{"compound": "NiAs-type magnesium selenide", "method": "r2SCAN+rVV10", "K0 [GPa]": 68, "lab value": "MgSe (Fm-3m): bulk modulus 62.8 GPa (powder, energy-dispersive X-ray diffraction under pressure)"}
{"compound": "MAX-phase Zr2InN", "method": "r2SCAN meta-GGA", "K0 [GPa]": 143}
{"compound": "CdZn3Ni4Pd2Pt2O16", "space_group": "Pmm2", "method": "r2SCAN+U", "K0 [GPa]": 172}
{"compound": "OsN3F2", "space_group": "P-1", "method": "r2SCAN+rVV10", "K0 [GPa]": 24}
{"compound": "TaFe2Ru9Ga6", "space_group": "P-31m", "method": "r2SCAN meta-GGA", "K0 [GPa]": 234}
{"compound": "Ba16Ga8TaNb7O48", "space_group": "I4mm", "method": "r2SCAN meta-GGA", "K0 [GPa]": 166}
{"compound": "Os2TiAl", "space_group": "Fm-3m", "method": "r2SCAN meta-GGA", "K0 [GPa]": 261}
{"compound": "Sc2MgIr2Sb2", "space_group": "P-4m2", "method": "r2SCAN meta-GGA", "K0 [GPa]": 131}
{"compound": "Ag3Al5Se9", "space_group": "P21/c", "method": "r2SCAN+rVV10", "K0 [GPa]": 42}
{"compound": "tellurium dioxide", "space_group": "P-3m1", "method": "r2SCAN meta-GGA", "K0 [GPa]": 39, "lab value": "TeO2 (paratellurite, P41212): bulk modulus 44.4 GPa (powder, isothermal, diamond anvil cell XRD)"}
{"compound": "NaAg3Cu12O8", "space_group": "R-3m", "method": "r2SCAN+U", "K0 [GPa]": 87}
{"compound": "Ta2VB3O12", "space_group": "I41/amd", "method": "r2SCAN meta-GGA", "K0 [GPa]": 286}
{"compound": "Na4Li7MgSn4", "space_group": "P-43m", "method": "r2SCAN meta-GGA", "K0 [GPa]": 29}
{"compound": "Cd4SeS3", "space_group": "P-4m2", "method": "r2SCAN+rVV10", "K0 [GPa]": 61}
{"compound": "Hg3Mo8Se16", "space_group": "R-3m", "method": "r2SCAN+rVV10", "K0 [GPa]": 43}
{"compound": "Ti11N20", "space_group": "P4/mmm", "method": "r2SCAN meta-GGA", "K0 [GPa]": 168}
{"compound": "MnOsAl3", "space_group": "P4/mmm", "method": "r2SCAN meta-GGA", "K0 [GPa]": 151}
{"compound": "GdCr2SbO6", "space_group": "Pc", "method": "r2SCAN meta-GGA", "K0 [GPa]": 172}
{"compound": "TiTa5B12", "space_group": "R-3m", "method": "r2SCAN meta-GGA", "K0 [GPa]": 309}
{"compound": "Li6Al2Si", "space_group": "P-3m1", "method": "DFT (PBEsol)", "K0 [GPa]": 38}
{"compound": "Nb2CSe2", "space_group": "P-3m1", "method": "r2SCAN+D4", "K0 [GPa]": 65}
{"compound": "AcZn2", "space_group": "P63/mmc", "method": "r2SCAN meta-GGA", "K0 [GPa]": 52}
{"compound": "CuCd2InS4", "space_group": "I-4", "method": "r2SCAN+rVV10", "K0 [GPa]": 70}
{"compound": "BiScSe3", "space_group": "P21/m", "method": "r2SCAN+rVV10", "K0 [GPa]": 38}
{"compound": "Ba2PI", "space_group": "R-3m", "method": "r2SCAN+rVV10", "K0 [GPa]": 30}
{"compound": "MnNi2Al3", "space_group": "Cmmm", "method": "r2SCAN meta-GGA", "K0 [GPa]": 142}
{"compound": "Pt2InBi", "space_group": "P-6m2", "method": "r2SCAN meta-GGA", "K0 [GPa]": 126}
{"compound": "CsCu2Au3", "space_group": "P6/mmm", "method": "r2SCAN meta-GGA", "K0 [GPa]": 67}
{"compound": "Al2Ti2TaNbO12", "space_group": "Cm", "method": "r2SCAN meta-GGA", "K0 [GPa]": 212}
{"compound": "Ta2IrAl3", "space_group": "P63/mmc", "method": "r2SCAN meta-GGA", "K0 [GPa]": 202}
{"compound": "NdCrB4", "space_group": "Pbam", "method": "DFT (PBEsol)", "K0 [GPa]": 211}
{"compound": "Ca3YSe3I", "space_group": "Pm-3m", "method": "r2SCAN+rVV10", "K0 [GPa]": 58}